Simulation summary

tetragonal vanadium molybdenum oxide (VMo2O6) (P42/mnm) was studied in r²SCAN+rVV10, where its volumetric mass density equals 5.93 g/cm³, its E_hull (compound itself excluded from the hull) equals 29 meV atom⁻¹ and its cohesive energy (E_coh) equals 6.09 eV atom⁻¹.

A (011)-oriented surface of orthorhombic Y2Cu2Zn intermetallic (Immm) was studied in r²SCAN+rVV10, where its work function Φ equals 2.99 eV.

CuZn2AlSe4 (I-4) was studied in HSE06, where its computed energy gap equals 2.25 eV.

Within r²SCAN, cubic zirconium dodecaboride (Fm-3m) is found to have a modulus of rigidity (G) of 217 GPa and a Young's modulus of 500 GPa.

cubic NbBO4 (F-43m) was studied in HSE06, where its V/N equals 18.1 Å³ per atom. In the lab, NbBO4 (I41/amd) shows a volume of 8.81 Å³/atom (diffraction).

Within r²SCAN, Hg7Cd16OsSe16S8 (P1) is found to have a volumetric mass density of 6.16 g/cm³, an E_hull (compound itself excluded from the hull) of 98 meV atom⁻¹, a cohesive energy (E_coh) of 2.45 eV atom⁻¹ and a D(E_F) of 0.05 per eV per atom.

Within r²SCAN+U, scaled to measurement, zinc aluminate spinel (Fd-3m) is found to have a photoluminescence (PL) emission energy of divalent manganese from r2SCAN with a Hubbard U correction of 2.45 eV.

Within r²SCAN+rVV10, Sn4Te3S (P2/c) is found to have a formation energy of -0.30 eV atom⁻¹.

TaMo2O6 (P42/mnm) was studied in HSE06, where its computed energy gap equals 1.05 eV.

A (0001)-oriented surface of rhombohedral VCo2Ni intermetallic (R-3m) was studied in the study of a molecule's splitting in DFT (RPBE, on a path from the gas that only a learned potential relaxed) (remark: on the VNi3 side of (0001)), where its activation barrier E_a for dissociating gaseous H2S on the surface, calculated with the RPBE functional equals 0.00 eV.

Within r²SCAN+rVV10, the orthorhombic Ag2SiS3(100) surface (Cmc21) is found to have a surface energy per unit area of 0.29 J m-2.

Within r²SCAN+rVV10, orthorhombic BaCa2Pt intermetallic (Cmcm) is found to have a volumetric mass density of 4.96 g/cm³, an E_hull (compound itself excluded from the hull) of 45 meV atom⁻¹, a cohesive energy (E_coh) of 3.75 eV atom⁻¹ and a D(E_F) of 0.51 per eV per atom.

orthorhombic bismuth antimonate (Pnna) was studied in r²SCAN, where its volumetric mass density equals 8.12 g/cm³ and its cohesive energy (E_coh) equals 4.21 eV atom⁻¹.

orthorhombic chromium boride (Cr2B3) (Cmcm) was studied in r²SCAN, where its V/N equals 8.1 Å³ per atom. In the lab, it shows a volume of 8.10 Å³/atom (diffraction).

Ba2DyCu2CoO7 (Pmmm) was studied in r²SCAN, where its V/N equals 13.3 Å³ per atom.

orthorhombic manganese gallium boride (MnGaB) (Cmmm) was studied in r²SCAN, where its volumetric mass density equals 6.43 g/cm³, its E_hull (compound itself excluded from the hull) equals 86 meV atom⁻¹ and its D(E_F) equals 0.27 per eV per atom.

Within r²SCAN+rVV10, the tetragonal Ag2MgSiS4(001) surface (I-42m) is found to have a surface energy per unit area of 0.53 J m-2.

Within r²SCAN+U, V3BO6 (Pnma) is found to have a V/N of 9.7 Å³ per atom.

rhombohedral K2Sr(CO3)2 (R-3m) was studied in r²SCAN+rVV10, where its magnetic moment per atom equals 0.00 μB per atom.

Within HSE06, BaRuO4 (P21/c) is found to have a computed E_g^dir of 2.50 eV.

Within HSE06+TS, monoclinic titanium trisulphide (P21/m) (scheme: MBD-FI, parts: layers) is found to have an exfoliation energy from HSE06 with the Tkatchenko–Scheffler correction of 28.4 meV/Å².

trigonal actinium sesquioxide (P-3m1) was studied in r²SCAN, where its formation energy equals -3.61 eV atom⁻¹.

Within r²SCAN, a neutral V_N center in monoclinic Sc4N2S3 (C2/m) (N-rich) is found to have an E_form of 3.62 eV.

tetragonal cadmium gallium tin arsenide (CdGa2SnAs4) (I-42m) was studied in r²SCAN, where its V/N equals 25.4 Å³ per atom.